HSE predicts that LiAgNpCl₆ [P-31c] has a theoretical minimum direct energy gap of 3.08 eV.

HSE predicts that Li₂ScCl₅ [Cmcm] has a theoretical minimum direct energy gap of 5.01 eV and a theoretical band-gap energy (incl. SOC) of 4.86 eV.

HSE predicts that Li₄GdOsO₆ [C2] has a theoretical minimum direct energy gap of 2.84 eV.

HSE predicts that Tl2(OH)Cl [P21/m] has a theoretical minimum direct energy gap of 2.94 eV, a theoretical band-gap energy (incl. SOC) of 2.57 eV and a theoretical min. direct gap (incl. SOC) of 2.80 eV.

HSE predicts that Ca₂Rh₃O₈ [C2/m] has a theoretical minimum direct energy gap of 1.58 eV.

HSE gives Cs2NbCl6 [Fm-3m] a theoretical minimum direct energy gap of 1.70 eV.

HSE predicts that MgHg₃Te₄ [P-43m] has a theoretical minimum direct energy gap of 0.77 eV, a theoretical band-gap energy (incl. SOC) of 0.47 eV and a theoretical min. direct gap (incl. SOC) of 0.47 eV.

HSE predicts that MgAgSb [I-4c2] has a theoretical minimum direct energy gap of 0.75 eV, a theoretical band-gap energy (incl. SOC) of 0.28 eV and a theoretical min. direct gap (incl. SOC) of 0.63 eV. As measured, it has a band gap of 0.16 eV (estimate from experiment).

HSE predicts that CsAuNpTe3 [Cmcm] has a theoretical minimum direct energy gap of 1.30 eV.

r2SCAN+rVV10 predicts that Cs2MoO2S2 [C2/c] has a theoretical minimum direct energy gap of 2.64 eV.

HSE gives Cs₂TeF₆ [P-3m1] a theoretical minimum direct energy gap of 5.21 eV, a theoretical band-gap energy (incl. SOC) of 4.94 eV and a theoretical min. direct gap (incl. SOC) of 5.03 eV.

HSE predicts that CsFePdF6 [P312] has a theoretical minimum direct energy gap of 4.17 eV.

r²SCAN gives Sr₂Pb₂ErCu₃O₈ [P4/mmm] (remark: 4f levels left out) a theoretical minimum direct energy gap of 0.70 eV and a theoretical band-gap energy (incl. SOC) of 0.46 eV.

HSE predicts that Mn₃O₂F₄ [C2] has a theoretical minimum direct energy gap of 1.04 eV.

r²SCAN predicts that CsSc(SO₄)₂ [P-3m1] has a theoretical minimum direct energy gap of 4.78 eV.

r²SCAN predicts that RbNdP₄O₁₂ [P2₁/c] (remark: 4f levels left out) has a theoretical minimum direct energy gap of 6.34 eV.